{"formula": "ordered MoS0.75Se1.25", "sg": "#156", "case": "(0001) biaxial strain, ε = -1.6%", "xc": "PBE0@PBE", "calculated band gap [eV]": 1.62}
{"formula": "HfTiSi4N8", "sg": "Pm", "xc": "PET-OMAD-S (machine-learned potential)", "remark": "without LO-TO splitting", "highest zone-center phonon [cm-1]": 1036}
{"formula": "ordered In0.25Ga0.25Al0.5N", "sg": "#6", "xc": "DFT-PBE", "electron effective mass [m_e]": 0.21}
{"formula": "YRe2SiC", "sg": "#63", "xc": "DFT-r2SCAN", "longest distance from Si to its first shell of neighbours [Å]": 2.490}
{"formula": "WMoSiN", "sg": "#25", "case": "+2% [010] uniaxial strain", "xc": "DFT-PBE", "density of states within about 0.2 eV of the Fermi level [states/eV per atom]": 0.401, "mean Fermi velocity [10⁵ m/s]": 3.838, "energy relative to the unstrained cell [meV/atom]": 4.151, "uniaxial stress, positive in tension [GPa]": 5.309}
{"formula": "ordered CaW0.5Mo0.5O4", "sg": "#5", "case": "(010) biaxial strain, ε = -0.5%", "xc": "DFT-PBE", "energy relative to the unstrained cell [meV/atom]": 0.315, "mean in-plane stress, positive in tension [GPa]": -0.616}
{"formula": "Fe3CoB4", "sg": "C2221", "xc": "DFT-PBEsol", "density [g/cm³]": 7.218, "mean distance to the nearest neighbour [Å]": 1.949, "lattice constant a [Å]": 4.113, "lattice constant b [Å]": 14.70, "lattice constant c [Å]": 4.106}
{"formula": "spinel cobalt(II,III) oxide", "case": "(001) biaxial strain, ε = +4.5%", "xc": "CHGNet 0.3.0 (machine-learned potential)", "remark": "without LO-TO splitting", "highest zone-center phonon [cm-1]": 385, "observed": "unstrained Co3O4 (cubic spinel, Fd-3m): highest zone-centre phonon 688 cm⁻¹ (powder, Raman spectroscopy)"}
{"formula": "HfZrNbN3", "sg": "#44", "case": "+2% [100] uniaxial strain", "xc": "LAK", "density of states within about 0.2 eV of the Fermi level [states/eV per atom]": 0.301}
{"formula": "Fe2Pt3Ni3", "sg": "Pmm2", "xc": "DFT-PBEsol", "longest distance from Pt to its first shell of neighbours [Å]": 2.777}
{"formula": "Ni6BSi2", "sg": "#189", "case": "under +1.5% shear between [1-100] and [11-20]", "xc": "DFT-PBE", "mean distance to the nearest neighbour [Å]": 2.230, "shortest distance from Ni to its first shell of neighbours [Å]": 2.070, "longest distance from Ni to its first shell of neighbours [Å]": 2.861}
{"formula": "Ca5Ge3H", "sg": "I4/mcm", "case": "+4.5% shear strain between [100] and [001]", "xc": "PBE+D3(BJ)", "remark": "doubtful", "density of states within about 0.4 eV of the Fermi level [states/eV per atom]": 0.421}
{"formula": "SnSi2O6", "sg": "#5", "xc": "GW (G0W0@PBE)", "calculated band gap [eV]": 6.09}
{"formula": "Si3Ge2Sn", "sg": "#44", "case": "ε_biax = +1% in the (001) plane, all other strains zero", "xc": "PET-OMat-S (machine-learned potential)", "energy relative to the unstrained cell [meV/atom]": 2.136, "mean in-plane stress, positive in tension [GPa]": 1.410}
{"formula": "AgBiCr2O8", "sg": "#82", "case": "under +1.8% shear between [100] and [001]", "xc": "DFT-HSE06", "calculated smallest direct gap [eV]": 2.276}
{"formula": "ordered In0.5Ga0.5S", "sg": "#160", "case": "ε_biax = +2% in the (0001) plane, all other strains zero", "xc": "DFT (LDA)", "electron effective mass [m_e]": 0.12}
{"formula": "In2O3", "sg": "C2/c", "xc": "DFT-PBEsol", "mean distance from the In site to its 5 nearest neighbours [Å]": 2.141}
{"formula": "B2NAs", "sg": "#12", "case": "lattice parameters set to B2NP values", "xc": "rev-vdW-DF2", "mean distance to the nearest neighbour [Å]": 1.619, "mean distance from the As site to its 3 nearest neighbours [Å]": 2.105}
{"formula": "TaTiRe2", "sg": "#10", "case": "(001) biaxial strain, ε = -0.5%", "xc": "DFT-PBE", "density of states within about 0.2 eV of the Fermi level [states/eV per atom]": 0.512, "energy relative to the unstrained cell [meV/atom]": 1.002, "mean in-plane stress, positive in tension [GPa]": -1.985}
{"formula": "Ti2PdNiSi4", "sg": "#6", "xc": "DFT-PBEsol", "density of states within about 0.2 eV of the Fermi level [states/eV per atom]": 0.456}
{"formula": "Sc2AlN3", "sg": "#139", "case": "+1% [110] uniaxial strain", "xc": "DFT-PBE", "remark": "without LO-TO splitting", "highest zone-center phonon [cm-1]": 702}
{"formula": "ordered Ta1.5Nb0.5TiC3", "sg": "#5", "xc": "DFT-r2SCAN", "density of states within about 0.4 eV of the Fermi level [states/eV per atom]": 0.297}
{"formula": "MnHgS2", "sg": "#115", "xc": "DFT-PBE", "remark": "not the ground state", "lowest optical phonon at the zone centre (negative if imaginary) [cm⁻¹]": 43.94}
{"formula": "Y2Ag5Al", "sg": "#166", "xc": "PET-OMat-S (machine-learned potential)", "shear modulus (Hill average) [GPa]": 7.35, "Young's modulus (Hill average) [GPa]": 21.35, "elastic constant C11 [GPa]": 93.31, "elastic constant C12 [GPa]": 67.60, "elastic constant C13 [GPa]": 64.47, "elastic constant C33 [GPa]": 103.8}